First-principles data

formula	symmetry	case	method	result	experiment
In4Al2P3As3	Cm, no. 8	-	DFT (PBEsol)	hole mass (harmonic mean over directions) 0.129 m_e	-
TiTaNb2N4	P3m1	neutral N vacancy (next to 3 Nb and 3 Ta), 32-atom cell	optB88-vdW	density of states within about 0.4 eV of the Fermi level 0.380 states/eV per atom	-
ordered Hf0.5Zr0.5N	P-6m2, no. 187	neutral hafnium vacancy defect, 36-atom cell	optB88-vdW	density of states within about 0.4 eV of the Fermi level 0.274 states/eV per atom	-
orthorhombic GeS	Pnma, no. 62	substitutional lithium impurity at the germanium site, 6.25% Li	rev-vdW-DF2	lattice constant a 10.53 Å; lattice constant b 3.638 Å; lattice constant c 4.324 Å; mean distance from the doped site to its 3 nearest neighbours 2.425 Å; change in volume per atom -0.616 %	-
fcc Co	-	-	LDA (VWN)	density of states within about 0.2 eV of the Fermi level 1.166 states/eV per atom; mean Fermi velocity 3.672 10⁵ m/s; spin polarisation near the Fermi level -70.80 %; largest spin moment on one atom 1.629 μB	Co (cubic close-packed (fcc), nanocrystalline, Fm-3m): ordered moment 1.8 μB (film, 21.6 nm, for Co, 300 K, SQUID magnetometry)
Pt2SSe2Te	Pm	-	PBE+D3(BJ)	lattice constant a 4.927 Å; lattice constant b 3.795 Å; lattice constant c 6.562 Å	-
(001) rutile HfO2 surface	P42/mnm, no. 136	4.8 Å film	HSE06 hybrid DFT	ionization energy 5.75 eV	-
CrFeTe2	P-3m1, no. 164	-	RPBE	calculated band gap 0.00 eV	-
Ta2NbAl9	C2/m, no. 12	-	PET-OMat-S (machine-learned potential)	bulk modulus 128 GPa	-
(010) Fe4Ni surface	Fmmm, no. 69	6.0 Å film	SevenNet-0 (machine-learned potential)	surface energy 1.40 J/m²	-
CsCrS2	R-3m	Br substituting for S, 1 in 14	vdW-DF-cx	net spin moment of the cell 22 μB; largest spin moment on one atom 3.356 μB	-
Ti3Ta3Al2C4	P3m1, no. 156	substitutional hafnium impurity at the titanium site (site 3 of 3), 1 in 12	DFT (PBEsol)	density of states within about 0.4 eV of the Fermi level 0.335 states/eV per atom	-
(010) Pd7Ga3 surface	C2/m, no. 12	8.2 Å film	r2SCAN meta-GGA	density of states within about 0.2 eV of the Fermi level 0.400 states/eV per atom	-
(010) Nb2O5 surface	Pmmn, no. 59	12.9 Å film	PW91	electron affinity 4.80 eV	Nb2O5 (phase not stated): electron affinity 4.25 eV
Na4AgCl5	C2/m	Te substituting for Cl (site 3 of 3), 1 in 15	r2SCAN meta-GGA	lattice constant a 6.818 Å; lattice constant b 19.98 Å; lattice constant c 4.011 Å; mean distance from the doped site to its 6 nearest neighbours 2.929 Å; change in volume per atom 2.812 %	-
Nb2CN	Imm2	Cl substituting for N, 1 in 8	DFT (PBE)	substitution energy 2.22 eV	-
(001) Sr2HfZrO6 surface	P21/c, no. 14	8.8 Å film	DFT (PBE)	ionization energy 5.73 eV	-
MoGeSi	I4mm, no. 107	substitutional lead impurity at the germanium site, 1 in 9	r2SCAN meta-GGA	density of states within about 0.4 eV of the Fermi level 0.159 states/eV per atom	-
GeCrTe3	R-3, no. 148	freestanding sheet, 2 layers	DFT-LDA	largest spin moment on one atom 3.038 μB	-
Ba3Sr3PbSnO2	P-4m2, no. 115	-	SevenNet-0+D3(BJ) (machine-learned potential)	volume 30.2 Å³ per atom	-
ordered In0.5Ga0.5S	P-3m1, no. 164	-	HSE06@PBE	calculated smallest direct gap 1.886 eV	-
MoTeSe	C2/m, no. 12	-	DFT-LDA	volume 22.5 Å³ per atom	-
Hf2ZrS3Se3	P3m1, no. 156	substitutional niobium impurity at the hafnium site (site 2 of 2), 12.5% Nb	r²SCAN+D3(BJ)	net spin moment of the cell 0.997 μB; largest spin moment on one atom 0.657 μB	-
Li2AgAl	F-43m	Zn substituting for Al, 1 in 8	DFT (PBEsol)	substitution energy 0.23 eV	-